Computed values

ZnGeN2 (P3m1), on the lattice of ZnSnN2
functional: PBEsol
incompressibility: 68 GPa

orthorhombic MgCuZn (No. 74), (001) in-plane biaxial strain of -1.6%
functional: PBEsol
a-axis length: 4.914 Å
b: 4.959 Å
length of lattice vector c: 7.107 Å
density ρ: 5.877 g cm⁻³
average nearest-neighbor distance ⟨d_NN⟩: 2.611 Å
min. Mg–1NN distance: 2.896 Å

cubic NbN (No. 225)
functional: WC
remark: doubtful
density of states within about 0.2 eV of the Fermi energy: 0.431 states/eV per atom

orthorhombic Ca6SiGeO2 (No. 44)
functional: HSE06@PBE
theoretical band gap E_g: 0.81 eV
measured: Ca6SiGeO2 (alloy, Pnma): band gap 0.84 eV (diffuse reflectance)

orthorhombic TiVO4 (No. 65)
functional: PBE
remark: doubtful: differences from other cells or methods may come from unequal k-meshes, smearings or other settings
near-E_F spin polarization: 99.61 %

zinc-blende BP (No. 216), ε_[110] = -3%, uniaxial
functional: GW (G0W0 from PBEsol)
theoretical band gap E_g: 1.56 eV
measured: unstrained BP (adamantine, F-43m): band gap 2.0 eV (300 K)

Ba2Mn2OSe2F2 (I4/mmm), spins alternating (101) planes
functional: r2SCAN
remark: doubtful: it includes the strain energy of another functional's geometry
energy difference ΔE with respect to the ferromagnetically initialised state: -115.9 meV per Mn atom

hexagonal LiCaP (No. 189)
functional: r2SCAN
a-axis length: 6.984 Å
length of lattice vector c: 4.139 Å
density ρ: 2.222 g cm⁻³
average nearest-neighbor distance ⟨d_NN⟩: 2.763 Å

tetragonal CuInSn (No. 107), pressurized to 2 GPa
functional: MS2
remark: doubtful
density of states within about 0.2 eV of the Fermi energy: 0.464 states/eV per atom
average Fermi velocity: 9.610 10⁵ m/s

monoclinic AsGaSe2Te (No. 8)
functional: rev-vdW-DF2
mean atomic volume: 24.3 A^3/atom

Bi2Al2As3Cl3, nanosheet
functional: optB88-vdW
remark: doubtful
electron affinity: 4.59 eV

monoclinic LiAgTaNbO6 (No. 5)
functional: GW (G0W0 from PBE)
theoretical E_g (direct): 4.369 eV

orthorhombic ordered Sn0.5Ge0.5N (No. 46)
functional: PBE0@PBE
theoretical band gap E_g: 1.89 eV

rhombohedral Li2TaNbO6 (No. 148), ε_[1-100] = +0.8%, uniaxial
functional: HSE06@PBE
theoretical band gap E_g: 4.71 eV

zinc-blende AlP (No. 216), (110) in-plane biaxial strain of +1%
functional: PBEsol
remark: without LO-TO splitting
ω_max(Γ): 428 cm-1
measured: unstrained AlP (F-43m): zone-centre TO phonon 54.6 meV (300 K)

orthorhombic NbMoTi2Si4 (No. 25)
functional: r2SCAN
enthalpy of formation: -0.38 eV/atom

hexagonal SnCd3Br8 (No. 187)
functional: LDA
orientationally averaged effective hole mass (harmonic average): 1.357 m_e

hexagonal SrNi2Ag6In3 (No. 191)
functional: PBE
magnetization M: 0.00 μB/atom

olivine LiFePO4
functional: PBE
remark: not the ground state
a-axis length: 10.41 Å
b: 6.035 Å
length of lattice vector c: 4.733 Å
density ρ: 3.522 g cm⁻³
average nearest-neighbor distance ⟨d_NN⟩: 1.705 Å
minimum nearest-neighbour distance for Fe: 2.058 Å
measured: a = 10.337, b = 6.011, c = 4.695 Å (olivine, Pnma setting, X-ray powder diffraction, on the paper's own axes), density 3.6 g/cm³ (olivine, theoretical density)

tetragonal H2O (No. 102), under uniaxial strain of +3.6% in the [001] direction, other dimensions fixed
functional: LDA
remark: doubtful
orientationally averaged effective hole mass (harmonic average): 1.902 m_e

HfWC2 (Fd-3m)
functional: TPSS
density of states within about 0.4 eV of the Fermi energy: 0.331 states/eV per atom

tetragonal ordered AlAs0.5Sb0.5 (No. 115), ε_[100] = -3%, uniaxial
functional: rVV10
orientationally averaged effective hole mass (harmonic average): 0.180 m_e

cubic Mg3CdN (No. 221)
functional: SevenNet-0 (machine-learned potential)
mean atomic volume: 17.2 A^3/atom

HfSeTe, nanosheet
functional: r2SCAN
VBM depth below vacuum: 5.01 eV

ordered GeS0.5Se0.5, nanosheet
functional: PBE
electron affinity: 3.24 eV

cubic K2Fe2O3 (No. 199)
functional: PBE+U
mean atomic volume: 21.0 A^3/atom

monoclinic FeNiAs2O8 (No. 7)
functional: PBE+U
enthalpy of formation: -1.47 eV/atom

Sn (P63/mmc), +0.8% biaxial strain in the (11-20) plane
functional: GFN1-xTB (tight binding)
mean atomic volume: 34.7 A^3/atom
measured: unstrained Sn (I41/amd): volume 27.05 Å³/atom (diffraction)

TaMoN2 (P63/mmc)
functional: PBE
mean atomic volume: 10.5 A^3/atom

trigonal ordered ZnSe0.5Te0.5 (No. 156), (10-10) in-plane biaxial strain of +1%
functional: Stillinger-Weber (force field)
strain energy: 1.962 meV/atom
half-trace of the in-plane stress tensor (compression negative): 1.210 GPa

WN (P63mc)
functional: r2SCAN+SOC
density of states within about 0.2 eV of the Fermi energy: 0.651 states/eV per atom
average Fermi velocity: 3.841 10⁵ m/s
E − E(WC-type): 21.22 meV/atom

LiScN2F2 (P21/c)
functional: PBEsol
theoretical band gap E_g: 0.00 eV